compound  space group  case  theory  remark  result  observed
HfSnS2Se2  C2  -  PBEsol  -  unit-cell parameter a 8.116 Å; b 10.58 Å; lattice parameter c 5.709 Å; D_calc 4.938 g cm⁻³; mean nearest-neighbor separation 2.435 Å; cell angle beta (conventional cell) 134.6 °  -
Al4N3Cl3  -  two-dimensional structure  LDA  -  harmonic mean of the directional hole effective masses 2.215 m₀  -
Si2C  P3m1  at 4 GPa  MACE-MPA-0 (machine-learned potential)  -  V/N 12.4 Å3/atom  -
ordered Mg0.5Zn0.5O  P3m1  uniaxial strain ∥ [0001]: +1.5%  vdW-DF-C09  -  calculated E_g^dir 1.810 eV  Mg0.5Zn0.5O (alloy, P63mc): band gap = 4.5 eV (film)
YTlTe2  I4/mcm  -  PET-MAD-S 1.6 (machine-learned potential)  -  E_form -1.07 eV/atom  -
MgB2H8  -  two-dimensional structure  PBEsol  without LO-TO splitting  ω_max(Γ) 2573 cm⁻¹  -
Cs2CdPbBr6  Fm-3m  -  PBEsol  -  unit-cell parameter a 11.34 Å; D_calc 4.853 g cm⁻³; mean nearest-neighbor separation 3.010 Å; shortest Br–neighbor distance in the first coordination shell 2.736 Å; maximum distance from Br to its first-shell neighbors 2.933 Å  -
TiSn3S4Se4  C2/m  uniaxial strain ∥ [001]: -1.2%  PET-OMat-S (machine-learned potential)  -  strain energy per atom 0.799 meV/atom; stress along the uniaxial loading direction (positive for tension) -0.838 GPa  -